In₃Ga₄P₇ (R3m)
functional: GFN1-xTB (tight binding)
atomic volume: 23.8 Å3/atom

Pb2HfSnO6 (Pmm2), -1% biaxial strain in the (010) plane
functional: PBE
atomic volume: 14.2 Å3/atom

GeSi4C5 (P3m1), -0.5% biaxial strain in the (0001) plane
functional: PBEsol
atomic volume: 10.6 Å3/atom

Nb₅Cu₄Si₄ (I4/m), (001) biaxial strain, ε = +0.5%
functional: MACE-MPA-0 (machine-learned potential)
atomic volume: 14.5 Å3/atom
experiment: unstrained Nb5Cu4Si4 (I4/m): volume = 14.38 Å³/atom (diffraction)

In₅P₃As₂ (I4̄m2), +1% [100] uniaxial strain
functional: GFN1-xTB (tight binding)
atomic volume: 27.2 Å3/atom

AuBiSe₂ (P3m1)
functional: rev-vdW-DF2
atomic volume: 29.9 Å3/atom

TiV2NbO8 (Pm), +1.5% uniaxial strain along [001]
functional: PET-OMat-S (machine-learned potential)
remark: doubtful: it relaxed to a cell whose proportions differ from the given one's by over 8%
atomic volume: 18.0 Å3/atom

MoReS₄ (P3̄m1), pressure: 1 GPa
functional: LDA
atomic volume: 16.3 Å3/atom

Ba3ZrTi2O9 (Amm2), +2% biaxial strain in the (100) plane
functional: rigid-ion Morse (force field)
remark: doubtful
atomic volume: 13.9 Å3/atom

spinel Co₂TiO₄ (Fd3̄m)
functional: PBEsol
atomic volume: 10.2 Å3/atom

Cd₄P₆ICl (C2), (010) biaxial strain, ε = +1.6%
functional: CHGNet 0.3.0 (machine-learned potential)
atomic volume: 24.5 Å3/atom

Ge₂SSe₃ (P3m1)
functional: LDA
atomic volume: 21.2 Å3/atom

HfSnSi2O8 (Immm)
functional: PBE
atomic volume: 10.3 Å3/atom

ZrNbSiGe (Pmmm)
functional: PBEsol
atomic volume: 17.0 Å3/atom

Sb2S3 (C2/m)
functional: LDA
remark: doubtful: it relaxed to a cell whose proportions differ from the given one's by over 8%
atomic volume: 22.9 Å3/atom
experiment: Sb2S3 (Pnma): volume = 24.25 Å³/atom (diffraction)

PdPt₄Ni₃ (P4mm)
functional: PBE
atomic volume: 13.9 Å3/atom

InGaZnO₄ (R3m), (0001) biaxial strain, ε = +2%
functional: PET-OMAD-S (machine-learned potential)
atomic volume: 11.9 Å3/atom

TiCr₂Ga₆ (C222)
functional: PBE
atomic volume: 15.9 Å3/atom

Ru₄Pt₂NiAl₇ (P4mm)
functional: PBEsol
atomic volume: 13.3 Å3/atom

WSnS4 (Imma), -0.5% uniaxial strain along [010]
functional: PET-OMat-S (machine-learned potential)
atomic volume: 23.6 Å3/atom

InN
functional: PBEsol
atomic volume: 15.5 Å3/atom
experiment: volume = 15.39 Å³/atom (diffraction)

La₂Ag₃Cu₃Al₄ (Amm2), -0.8% [010] uniaxial strain
functional: r²SCAN
atomic volume: 18.5 Å3/atom

Sn2ZrTiO6 (P4mm)
functional: PBEsol
atomic volume: 13.4 Å3/atom

NiFe (R3̄m), -2% [112̄0] uniaxial strain
functional: MEAM (force field)
atomic volume: 11.4 Å3/atom
experiment: unstrained NiFe (P4/mmm): volume = 11.49 Å³/atom (diffraction)